* chalcopyrite CuInS2 (I-42d): r2SCAN computed smallest direct band-gap energy E_g,dir 0.32 eV [measured: band gap 1.53 eV (chalcopyrite, 300 K)]
* chromium(III) oxide chloride (CrOCl) (Pmmn): r2SCAN cell parameter a 3.192 Å, cell length b 3.861 Å, c lattice constant 8.024 Å [measured: a = 3.179 Å (on the paper's own axes)]
* NiSO4·H2O (C2/c): r2SCAN+U, at 300 K with vibrations volume 9.7 Å3/atom [measured: volume 9.50 Å³/atom (193 K, diffraction)]
* portlandite (calcium dihydroxide): r2SCAN c lattice constant 4.839 Å [measured: a = 3.59, c = 4.93 Å (CdI2 type (C6))]
* demicheleite-(I) (bismuth thioiodide): PBE (remark: it relaxed far from the starting structure) volume 35.1 Å3/atom [measured: volume 29.62 Å³/atom (diffraction)]
* rutile-type ruthenia: rVV10 Ru spin moment 0.00 μB
* CaCu5-type LaNi5 (P6/mmm): HSEsol volume 13.8 Å3/atom [measured: volume 14.42 Å³/atom (diffraction)]
* Dy2S3 (Pnma): r2SCAN0 (remark: 4f levels left out) computed band gap E_g 2.36 eV [measured: band gap 1.77 eV (orthorhombic)]
* hcp elemental thallium: AM05 G (polycrystalline average) 6.89 GPa, orientation-averaged Young's modulus 19.3 GPa, orientation-averaged Poisson's ratio 0.403, stiffness matrix element C11 39.4 GPa, stiffness matrix element C12 30.7 GPa, stiffness matrix element C13 25.9 GPa [measured: shear modulus 2.8 GPa (hexagonal), Young's modulus 7.94 GPa (293 K, annealed), Poisson's ratio 0.45 (polycrystal, 295 K), C11 40.8 GPa (single crystal, 300 K), C12 35.4 GPa (alpha, hcp, single crystal, 295 K, adiabatic), C13 29.9 GPa (hexagonal, single crystal, 298 K)]
* Ni2NbAl (Fm-3m): PBE+D3 net spin moment 0.00 Bohr magnetons per atom
* diiridium trisulfide (Ir2S3) (Pbcn): vdW-DF2 ΔE_f -0.38 eV/atom [measured: formation enthalpy -244.5 kJ/mol, or -0.5068 eV/atom (298 K)]
* neodymium tetraboride (NdB4) (P4/mbm): BLYP volume 11.1 Å3/atom [measured: volume 10.56 Å³/atom (diffraction)]